AuIn<sub>3</sub> (space group C2/m, #12) ((001) biaxial strain, ε = -1.5%) was studied in PBEsol, where its calculated bandgap equals 0.00 eV.
Within AM05, Zr3CN2 (space group P-3m1) (+2.25% uniaxial strain along [1-100], other dimensions held) is found to have a calculated bandgap of 0.00 eV.
ordered PbZr<sub>0.5</sub>Ti<sub>0.5</sub>O<sub>3</sub> (space group Pmm2, #25) ((001) biaxial strain, ε<sub>∥</sub> = +1%, ε<sub>⊥</sub> = 0) was studied in HSE06, where its calculated bandgap equals 3.43 eV.
Bi2TiAlO6 (space group Fm-3m, cubic) (under an applied pressure of 9 GPa) was studied in revTPSS, where its calculated bandgap equals 0.00 eV.
ordered BaZr<sub>0.5</sub>Ti<sub>0.5</sub>O<sub>3</sub> (space group P4/mmm, #123) (-1.5% [110] uniaxial strain) was studied in PBE0, where its calculated bandgap equals 4.02 eV. In the lab, unstrained BaZr0.5Ti0.5O3 (alloy, Pm-3m) shows a band gap of 3.3 eV (diffuse reflectance).
In<sub>2</sub>GaP<sub>3</sub> (space group Imm2, #44) was studied in optB88-vdW, where its calculated bandgap equals 0.45 eV.
In<sub>2</sub>AlP<sub>2</sub>Sb (space group Imm2, #44) (+2% [001] uniaxial strain) was studied in PBE0@PBE, where its calculated bandgap equals 1.51 eV.
Within PBEsol+SOC, ordered Ba<sub>0.5</sub>Sr<sub>0.5</sub>F<sub>2</sub> (space group P4/mmm, #123) is found to have a calculated bandgap of 6.31 eV.
ordered InAs<sub>0.8</sub>Sb<sub>0.2</sub> (space group I-4m2, #119) (shear strain of +1.5% between the [100] and [001] directions) was studied in LDA, where its calculated bandgap equals 0.00 eV.
gallium phosphide (space group R-3m, #166) ((11-20) biaxial strain, ε<sub>∥</sub> = +2%, ε<sub>⊥</sub> = 0) was studied in HSE06@PBE, where its calculated bandgap equals 1.29 eV. Experimentally, unstrained GaP (F-43m) has a band gap of 2.26 eV (approximate).
ScCu<sub>2</sub>InO<sub>4</sub> (space group C2/m, #12) ((010) biaxial strain, ε = +3%) was studied in PBE0, where its calculated bandgap equals 3.01 eV.
Within LDA, Ru<sub>6</sub>Ge<sub>2</sub>Si (space group P-6, #174) is found to have a calculated bandgap of 0.00 eV.
KBiZr<sub>2</sub>O<sub>6</sub> (space group Pmm2, #25) was studied in HSE06@PBE, where its calculated bandgap equals 4.75 eV.
Within LDA, ordered Si<sub>0.5</sub>Sn<sub>0.5</sub> (space group P3m1, #156) is found to have a calculated bandgap of 0.00 eV.
ZrMoSe<sub>3</sub>Te (space group P3m1, #156) ((0001) biaxial strain, ε = -2.4%) was studied in r2SCAN, where its calculated bandgap equals 0.00 eV.
NaY<sub>2</sub>FeO<sub>6</sub> (space group R-3, #148) (+3% [0001] uniaxial strain, lateral dimensions fixed) was studied in PBEsol+U, where its calculated bandgap equals 1.14 eV.
Within r2SCAN, GaSbSTe<sub>2</sub> (space group Pm, #6) is found to have a calculated bandgap of 0.00 eV.
Within PBE+D3(BJ), monoclinic InGaO3 (space group C2/m) (+3% biaxial strain in the (001) plane) is found to have a calculated bandgap of 1.30 eV. Measurements on unstrained InGaO3 (β-Ga2O3 type, C2/m) find a band gap of 3.3 eV (approximate).
Within revPBE, Sn3Ge2Si (space group P3m1) is found to have a calculated bandgap of 0.00 eV.
Within revPBE, CoMn (space group R-3m, #166) is found to have a calculated bandgap of 0.00 eV.
rock-salt magnesium sulfide (space group Fm-3m, #225) ((111) biaxial strain, ε = +1.5%) was studied in GW (G₀W₀@PBE), where its calculated bandgap equals 4.07 eV.
lithium nitride hydride (space group I4<sub>1</sub>/a, #88) was studied in HSE06@PBE, where its calculated bandgap equals 3.08 eV.
Within PBE, a two-dimensional crystal of BiTaSe<sub>4</sub> (ε<sub>yy</sub> = +1%, other strain components zero, y in-plane and ⊥ shortest lattice vector) is found to have a calculated bandgap of 0.00 eV.
Within r2SCAN, a two-dimensional crystal of In<sub>5</sub>GaSe<sub>6</sub> (biaxial in-plane strain ε = +0.75%) is found to have a calculated bandgap of 1.75 eV.